HSE06 hybrid DFT run on W2Pt4Ni3, (100) film, about 8 Å thick (on the ordered crystal's own axes) finished: calculated band gap = 0.0 eV
mBEEF run on chalcopyrite silver gallium diselenide (I4̄2d), Pb_Ga defect, 1 in 8 finished: calculated widest gap near the Fermi level = 0.516 eV, calculated gap between filled and empty levels = 0.000 eV; vs measured: undoped AgGaSe2 (I-42d): band gap 1.8 eV (powder, optical band gap)
r2SCAN meta-GGA run on ordered In₀.₇₅Ga₀.₂₅Te (Pmmm), V_Te[0] defect (site 3 of 3), 32-atom cell finished: density of states within about 0.4 eV of the Fermi level = 0.365 states/eV per atom
DFT (PBEsol) run on zirconium rhodium copper silicide ZrRhCuSi₂ (I4̄m2), (100) slab, 5.6 Å film finished: work function = 4.5 eV
r2SCAN-L run on tungsten diphosphide (WP₂) (C2/m) finished: density of states within about 0.2 eV of the Fermi level = 0.310 states/eV per atom
DFT-LDA run on VSn2Se6 (R-3), sheet, 1 layer (remark: doubtful: the cells may differ in a second way, such as a distortion that only some of them made, so their differences needn't come from the stated change) finished: density of states within about 0.2 eV of the Fermi level = 0.491 states/eV per atom
AM05 run on Sc₂Zn₂Al intermetallic (P4/mbm), (100) slab, 10.1 Å film (remark: doubtful) finished: density of states within about 0.2 eV of the Fermi level = 0.875 states/eV per atom
HSE06 hybrid DFT run on MgCrPd₆ intermetallic (P4/mmm), Hᵢ[0] defect, 32-atom cell, from the pure elements (remark: doubtful: it includes the strain energy of another functional's geometry) finished: defect formation energy = -0.5 eV